Simulation summary

We ran HSE06@PBE on ordered Cd0.5Mg0.25Zn0.25Se in Pm and found that its calculated electronic band gap is 2.0 eV.

When a 2D sheet of 3R-gallium selenide (2 layers) is calculated with HSE06@PBE, the calculated electronic band gap is 2.2 eV. Experimentally, GaSe (R3m) has a band gap of 3.5 eV (film, doped, 1 layer, 77 K, Scanning tunnelling spectroscopy).

When CdSb-type zinc monoarsenide is calculated with DFT-PBE, the calculated electronic band gap is 0.3 eV. Experiment gives it a band gap of 0.9 eV (diffuse reflectance).

When ordered In0.5Al0.25Ga0.25P0.5As0.5 in Fmm2 is calculated with PBE0@PBE, the calculated electronic band gap is 2.0 eV.

When chalcopyrite copper aluminum diselenide(1 1 0) (3.9 Å film) is calculated with DFT-PBE, the calculated electronic band gap is 2.6 eV. As measured, bulk CuAlSe2 (chalcopyrite, I-42d) has a band gap of 2.67 eV.

When the (001) surface of TiO2(B) in C2/m (19.0 Å film) is calculated with DFT-PBE, the calculated electronic band gap is 2.5 eV. In experiments on TiO2 (TiO2 (B), C2/m), the band gap is 3.0 eV (n-type).

We ran HSE06@PBE on wurtzite zinc selenide(10-10) in P63mc (6.9 Å film) and found that its calculated electronic band gap is 2.9 eV. In experiments on bulk ZnSe (wurtzite, P63mc), the band gap is 2.8 eV (0 K, direct).

We ran PBEsol0 on Sc3AlN4 in Pmmm and found that its calculated electronic band gap is 2.0 eV.

We ran DFT-PBEsol on Hf2ZrCN2(0 0 1) in I4/mmm (13.9 Å film) and found that its calculated electronic band gap is 0.0 eV.

We ran DFT-r2SCAN on the (1 0 0) surface plane of hafnium germanide (Hf3Ge2) in P4/mbm (3.6 Å film) and found that its calculated electronic band gap is 0.0 eV. Measurements on bulk Hf3Ge2 (P4/mbm) find a band gap of 0 eV (metallic, no gap).

When Ti8CN3(1 0 0) in Cmmm (7.0 Å film) is calculated with DFT (LDA), the calculated electronic band gap is 0.0 eV.

When a 2D sheet of Sb2STe2 in R3m (1 layer) is calculated with r2SCAN+D3(BJ), the calculated electronic band gap is 1.0 eV.

We ran PBE0@PBE on baddeleyite-type TaNO(0 0 1) (10.3 Å film) and found that its calculated electronic band gap is 3.8 eV. When bulk TaNO (P21/c) is measured, the band gap is 2.5 eV (approximate value).

When potassium mercury phosphide (K4HgP2) in R-3m is calculated with AM05, the calculated electronic band gap is 1.1 eV.

We ran PBEsol+D3(BJ) on β-Sn-type indium antimonide(1 0 0) (14.5 Å film) and found that its calculated electronic band gap is 0.0 eV. In the lab, bulk InSb (zinc blende, F-43m) shows a band gap of 0.17 eV (300 K, infrared absorption).

We ran HSE06@PBE on the (11-20) surface of CdMgTe2 in P3m1 (4.6 Å film) and found that its calculated electronic band gap is 3.2 eV.

We ran DFT-r2SCAN on TiMoN2 in P-6m2 and found that its calculated electronic band gap is 0.0 eV.

We ran DFT (LDA) on a 2D sheet of 2H-molybdenum ditelluride in P63/mmc (2 layers) and found that its calculated electronic band gap is 0.9 eV. As measured, MoTe2 (P63/mmc) has an optical gap of 1.1 eV (monolayer, direct).

We ran r2SCAN+rVV10 on MgCd2Zn3S3Se3 in P31m and found that its calculated electronic band gap is 1.5 eV.

When CoNiGeSi in Pmm2 is calculated with DFT-PBEsol, the calculated electronic band gap is 0.0 eV.

When copper aluminum ditelluride(1 1 0) in I-42d (10.8 Å film) is calculated with DFT-PBE, the calculated electronic band gap is 1.0 eV. As measured, bulk CuAlTe2 (chalcopyrite, I-42d) has a band gap of 2.06 eV (300 K).

We ran DFT-PBE on intermetallic RuNiAgAl2(1 1 0) in I4mm (4.2 Å film) and found that its calculated electronic band gap is 0.0 eV.

We ran RPBE on Sn3Ge4C3 in Cm and found that its calculated electronic band gap is 0.0 eV.

When intermetallic Mn2NiZn in P4/mmm is calculated with DFT-PBEsol, the calculated electronic band gap is 0.0 eV.